Calculated properties

crystal  symmetry  theory  remark  result  expt.
NaBF4  Pmn21  DFT-r2SCAN  -  maximum speed of sound in any direction 4.71 km/s; slowest speed of sound in any crystal direction 1.76 km/s  -
tetragonal actinium oxybromide  P4/nmm  r2SCAN+D4  -  formation energy per atom -3.3 eV per atom  -
hexagonal CoRh  P6_3/mmc  DFT-PBEsol  -  largest atomic magnetic moment 1.80 μB; saturation magnetisation μ_0M_s 0.00 T; absolute spin polarisation at the Fermi level 0.0 %; energy change from FM to the most stable non-FM ordering -21 meV per magnetic atom  -
Mn3Ga4Si3N10  C2  DFT-r2SCAN  -  formation energy per atom -0.8 eV per atom  -
monoclinic Cs2Ta3I6Cl3  C2/m  rev-vdW-DF2  the crystal is unstable  decomposition energy for loss of solid I 0.43 eV per I atom  -
perovskite sodium nickel trifluoride  -  DFT-r2SCAN  -  atomic volume 11 Å³ per atom  volume 11.42 Å³/atom (diffraction)
RhO2  Pa-3  DFT-r2SCAN  -  mass of O2 liberated in step 1 per unit mass of starting material 5.9 %  -
hexagonal ordered Cs0.5K0.5O  P-62m  DFT-r2SCAN  -  formation energy per atom -1.1 eV per atom  -
monoclinic MnCrF5  C2/c  DFT-r2SCAN  -  formation energy per atom -3.0 eV per atom  -
orthorhombic TiAsTe  Immm  DFT-PBE  -  shear modulus μ 63 GPa; Young modulus 150 GPa  -
monoclinic dilead silicate  C2  r2SCAN+rVV10  -  atomic volume 17 Å³ per atom  volume 16.01 Å³/atom (diffraction)
tetragonal argentic oxide  P4/mmm  DFT-PBE  -  magnetization M 0.2 Bohr magnetons per atom  -
monoclinic Cs2Cu4ClF11  C2  DFT-HSE06  -  atomic volume 16 Å³ per atom  -
tetragonal LiRuB  P-42_1m  DFT-r2SCAN  -  calculated density 5.20 g/cm³; energy above the lowest-energy combination of other phases -31 meV/atom; energy of cohesion 4.96 eV per atom; density of states at the Fermi level 0.28 per eV per atom  -
BaZrO3  R-3c  DFT (LDA)  -  formation energy per atom -3.7 eV per atom  BaZrO3 (Pm-3m): formation enthalpy -1780 kJ/mol (298 K, Barin's thermochemical tables)
hexagonal Ta2Os3Si  P6_3/mmc  DFT-r2SCAN  -  formation energy per atom -0.3 eV per atom  -
rhombohedral antimony arsenide  R3m  r2SCAN+rVV10  -  atomic volume 26 Å³ per atom  SbAs (R-3m): volume 25.35 Å³/atom (diffraction)
tetragonal Rb2V2F11  I4/mmm  DFT-r2SCAN  -  calculated band gap 0.0 eV  -
PbSiO3  I-4  DFT-r2SCAN  -  magnetization M 0.0 Bohr magnetons per atom  -
orthorhombic CrHfS2  Cmcm  DFT-r2SCAN  -  largest atomic magnetic moment 3.48 μB; saturation magnetisation μ_0M_s 0.00 T; absolute spin polarisation at the Fermi level 0.0 %; energy change from FM to the most stable non-FM ordering -26 meV per magnetic atom  -
hexagonal KAuSb  P6_3/mmc  DFT-r2SCAN  -  largest atomic magnetic moment 0.08 μB; saturation magnetisation μ_0M_s 0.03 T; absolute spin polarisation at the Fermi level 35 %; energy change from FM to the most stable non-FM ordering 6.3 meV per magnetic atom  -
rhombohedral holmium sesquioxide  R-3c  DFT-HSE06  4f levels left out  calculated band gap 6.0 eV  Ho2O3 (Ia-3): band gap 5.3 eV
hexagonal U2V  P6/mmm  DFT-r2SCAN  -  atomic volume 17 Å³ per atom  -
rhombohedral CdVF6  R-3  r2SCAN+U  the magnetic order is undecided  magnetization M 0.1 Bohr magnetons per atom  -